{"compound": "orthorhombic MgRuZn", "space_group": "Imma", "method": "r2SCAN", "V/N [Å³/atom]": 16}
{"compound": "Sr2LuSbO6", "space_group": "C2/m", "method": "AM05", "V/N [Å³/atom]": 14}
{"compound": "orthorhombic NbTa3", "space_group": "Immm", "system": "at p = 8 GPa", "method": "MS-B86bl", "V/N [Å³/atom]": 17}
{"compound": "monoclinic PdAlTe4", "space_group": "C2/m", "system": "(001) in-plane biaxial strain of -2.4%", "method": "r2SCAN", "V/N [Å³/atom]": 26}
{"compound": "orthorhombic MgZn3O4", "space_group": "Pmm2", "method": "r2SCAN", "V/N [Å³/atom]": 12}
{"compound": "Ta2WMo3", "space_group": "P4/mmm", "method": "LAK", "V/N [Å³/atom]": 17}
{"compound": "tetragonal Ru3Pt2Ni", "space_group": "P4/mmm", "method": "r2SCAN", "V/N [Å³/atom]": 14}
{"compound": "NbMoCN", "space_group": "R3m", "method": "optB86b-vdW", "V/N [Å³/atom]": 11}
{"compound": "TaNbPt2", "space_group": "C2/m", "method": "BEEF-vdW", "V/N [Å³/atom]": 17}
{"compound": "KCaBr3", "space_group": "Cmcm", "system": "-1.5% biaxial strain in the (001) plane", "method": "r2SCAN", "V/N [Å³/atom]": 32}
{"compound": "orthorhombic SrNiSn3", "space_group": "Fmm2", "method": "PBEsol", "V/N [Å³/atom]": 24, "experimental value": "SrNiSn3 (I4mm): volume = 24.44 Å³/atom (diffraction)"}
{"compound": "orthorhombic V2MoAl", "space_group": "Immm", "method": "HISS", "remark": "doubtful: it relaxed to a cell whose proportions differ from the given one's by over 8%", "V/N [Å³/atom]": 14}